Simulation summary

Q: What does r2SCAN give for ZnLaGe (space group P63/mmc)?
A: The bulk modulus K is 77 GPa.

Task: estimate the PBEsol result for InAuSc (space group P-62m).
Answer: bulk modulus K 106 GPa

Experiment gives TaB2 (AlB2-type hexagonal, P6/mmm) a bulk modulus of 336.3 GPa (powder, equation of state from high-pressure X-ray diffraction).
Task: estimate the PET-OMat-S (machine-learned potential) result for hexagonal TaB2 (same cell size and shape as MoB2).
Answer: bulk modulus K 308 GPa

Q: What does rVV10 give for Pd2Te3 (space group R-3m)?
A: The bulk modulus K is 64 GPa.

Task: estimate the r2SCAN result for PtTaSi (space group Pnma).
Answer: bulk modulus K 240 GPa

Q: What does PBEsol give for NiBa2O3F (space group P4/nmm)?
A: The bulk modulus K is 97 GPa.

Task: estimate the PET-OMat-S (machine-learned potential) result for In2Cu5 (space group Cccm).
Answer: bulk modulus K 94 GPa

Task: estimate the SevenNet-l3i5 (machine-learned potential) result for CuGdO2 (space group R-3m).
Answer: bulk modulus K 111 GPa

Q: What does GFN1-xTB (tight binding) give for MoTiS3Se (space group R3m) (remark: doubtful: it relaxed to a cell whose proportions differ from the given one's by over 8%)?
A: The bulk modulus K is 54 GPa.

Q: What does HSE06 give for VGe2 (space group I4/mmm)?
A: The bulk modulus K is 155 GPa.

Q: What does PBEsol give for MoCrNb4B4 (space group P4/m) (same cell size and shape as Nb4CrCuB4)?
A: The bulk modulus K is 316 GPa.

Q: What does PET-OMat-S (machine-learned potential) give for K3NaAg2SbBi (space group P1)?
A: The bulk modulus K is 16 GPa.

Task: estimate the MACE-MPA-0 (machine-learned potential) result for TiSi4C5 (space group R3m).
Answer: bulk modulus K 201 GPa

Task: estimate the SevenNet-l3i5 (machine-learned potential) result for MoRb4S4 (space group P-43m).
Answer: bulk modulus K 8 GPa

Q: What does PBEsol give for MgB2Te4 (space group I4/m)?
A: The bulk modulus K is 28 GPa.

Task: estimate the PBEsol result for Fe3As (space group Pm-3n).
Answer: bulk modulus K 192 GPa